| compound | symmetry | case | measured | theory | remark | result |
|---|---|---|---|---|---|---|
| TiAlO₃ | R3c | - | - | LDA | - | ΔEf -3.21 eV/atom |
| 3R-MoS₂ | - | +2.4% uniaxial deformation along [112̄0] | - | PBE+D3(BJ) | - | frequency of the lowest Γ-point optical mode (negative values denote imaginary frequencies) 282.6 1/cm |
| TaMoS₄ | P6̄m2 | -3.6% (0001) biaxial strain | - | PBE+D3(BJ) | - | volume 16.9 A^3/atom |
| WV₂ | Fd3̄m | - | - | r2SCAN | - | density of states N(E) averaged over approximately EF ± 0.2 eV 0.502 states/eV per atom; G_VRH 100.6 GPa; modulus of elasticity (Hill average) 265.9 GPa; elastic modulus C11 390.8 GPa; elastic modulus C12 177.0 GPa; elastic modulus C44 96.63 GPa |
| CaF2-type NiSi₂ | - | - | volume = 13.17 Å³/atom (diffraction) | PBE | - | volume 13.4 A^3/atom |
| BaSb2 | P6/mmm | - | - | PBE | - | density of states N(E) averaged over approximately EF ± 0.2 eV 0.576 states/eV per atom; average Fermi velocity 4.526 10⁵ m/s |
| GeBi₂S₂Te₂ | - | two-dimensional crystal, uniaxial strain of +1.6% in the sheet plane, transverse to the shortest primitive vector | - | PBE | doubtful | ionization potential 5.63 eV |
| PbHgSeTe | Pmm2 | - | - | PBE | - | frequency of the lowest Γ-point optical mode (negative values denote imaginary frequencies) 13.86 1/cm |
| As₂S₃ | - | two-dimensional crystal, uniaxial strain of -2% in the sheet plane, transverse to the shortest primitive vector | - | PBEsol | - | strain energy Es 1.726 meV per atom; uniaxial stress (tension positive) -0.551 N/m |
| Sr₂RuSnO₆ | C2/m | shear strain of +1.5% between the [010] and [001] directions | - | PBEsol | - | mean NN distance 2.093 Å; shortest Sn–neighbor distance in the first coordination shell 2.055 Å; distance from tin to the furthest atom in its first coordination sphere 2.075 Å |
| cubic AlF₃ | - | - | AlF3 (R-3c): band gap = 11.0 eV (approximate value) | LDA | - | theoretical minimum direct band gap 8.259 eV |
| Ta₆AlGeC₄ | P6̄m2 | - | - | PET-OMAD-S (machine-learned potential) | - | ΔEf -0.61 eV/atom |